DFT results

With r²SCAN, we obtain for Li2Ta2Se3S (P3m1, #156) (remark: without LO-TO splitting) a highest optical phonon frequency at Γ of 425 cm^-1.

Calculations on Ti4HfSiN2 (P-6m2) with PBEsol (remark: without LO-TO splitting) yield a highest optical phonon frequency at Γ of 593 cm^-1.

With PBEsol, we obtain for Ba2Cu2Cd2S5 (C2/m, #12) (remark: doubtful) a mean clamped-ion dielectric constant of 7.332 and a mean long-wavelength refractive index of 2.708.

With PET-OMat-S (machine-learned potential), we obtain for PbMgSeTe (P2/m) a formation energy per atom of -0.7 eV per atom.

Calculations on HgPbSe (P4/nmm) with r²SCAN yield a volume per atom of 29 A^3/atom.

Calculations on AuAg2Sn4 (C2/m) with PBEsol yield a lattice constant a of 13.12 angstrom, a b-axis lattice constant of 4.392 angstrom, a lattice constant c of 5.814 angstrom, a density ρ of 9.253 g/cc, a nearest-neighbor distance averaged over all atoms of 2.816 angstrom and a β (conventional cell) of 108.0 deg.

Calculations on ScTa3O9 (Pnma, #62) with HSE06 yield a theoretical lowest direct bandgap of 4.222 eV.

With PBEsol, we obtain for BaMgF4 (Cmcm) an effective mass of electrons of 0.49 m0.

With vdW-DF-cx, we obtain for Pt7Cu (Fm-3m, #225) a theoretical VBM–CBM gap of 0.0 eV.

With LDA, we obtain for Mo7Co (R-3m, #166) (remark: not the ground state) a theoretical VBM–CBM gap of 0.0 eV.

With SevenNet-l3i5 (machine-learned potential), we obtain for ScCu2O4 (I41/a) (remark: without LO-TO splitting) a highest optical phonon frequency at Γ of 600 cm^-1.

Measurements on unstrained Au5Sn (R32) find a volume of 17.88 Å³/atom (diffraction). Calculations on Au5Sn (R32, #155) (biaxially strained by -1.5% in the (11-20) plane) with PBEsol yield a volume per atom of 18 A^3/atom.

Calculations on LuSe (lutetium monoselenide) (P6_3/mmc, #194) (in the LuTe lattice) with r²SCAN yield an electronic DOS in a window of about ±0.2 eV centered on the Fermi energy of 0.380 states/eV per atom.

With HSE06+D3(BJ), we obtain for AsSCl (P-1, #2) (in the AsSBr lattice) a theoretical lowest direct bandgap of 2.821 eV.

With PET-OMat-S (machine-learned potential), we obtain for BaCa2GaO4F (I4/mcm, #140) (biaxially strained by -2% in the (001) plane) a strain-induced change in total energy of 7.192 meV atom⁻¹ and a mean in-plane normal stress in the tension-positive convention of -4.229 GPa.

With r²SCAN, we obtain for In5P2As2Sb (C2, #5) a volume per atom of 29 A^3/atom.

Calculations on Al8N3As4Sb (P3m1) with MACE-MPA-0 (machine-learned potential) (remark: doubtful: it relaxed to a cell whose proportions differ from the given one's by over 8%) yield a formation energy per atom of -0.5 eV per atom.

With r²SCAN+rVV10, we obtain for MoPtSe2Te2 (Cm) a volume per atom of 24 A^3/atom.

Calculations on La4RuNi3 (Pmm2, #25) (in the La4RuAu3 lattice) with PBEsol yield a nearest-neighbor distance averaged over all atoms of 2.693 angstrom and a mean distance between the nickel site and the 9 closest atoms of 3.024 angstrom.

With r²SCAN+D3(BJ), we obtain for ScTe3 (Cmcm, #63) an electronic DOS in a window of about ±0.2 eV centered on the Fermi energy of 0.218 states/eV per atom.

Calculations on Rb2NaCoH6 (P-3m1, #164) (+3.6% [0001]/[1-100] shear strain) with HSE06 yield a theoretical VBM–CBM gap of 4.2 eV.

In the lab, unstrained CaWO4 (scheelite, I41/a) shows a = 5.242, c = 11.372 Å (298 K, X-ray diffraction) and a density of 6.06 g/cm³ (298 K). With r²SCAN, we obtain for CaWO4 (calcium tungsten oxide) (I4_1/a, #88) (-1.5% strain applied along the [001] axis) a lattice constant a of 5.276 angstrom, a lattice constant c of 11.19 angstrom, a density ρ of 6.140 g/cc, a nearest-neighbor distance averaged over all atoms of 1.903 angstrom, a minimum distance from O to its nearest neighbors of 1.799 angstrom and a longest center-to-vertex distance in the O coordination polyhedron of 1.799 angstrom.

Calculations on W3S2Se4 (P3m1) (+1.5% uniaxial strain along [11-20]) with HSE06+D3 yield a lattice constant a of 3.228 angstrom, a lattice constant c of 19.94 angstrom, a density ρ of 8.522 g/cc, a nearest-neighbor distance averaged over all atoms of 2.470 angstrom, a minimum distance from W to its nearest neighbors of 2.405 angstrom and a longest center-to-vertex distance in the W coordination polyhedron of 2.514 angstrom.

With r²SCAN, we obtain for Hf2NbB6 (P6/mmm) a lattice constant a of 5.406 angstrom, a lattice constant c of 3.426 angstrom, a density ρ of 9.861 g/cc and a nearest-neighbor distance averaged over all atoms of 2.026 angstrom.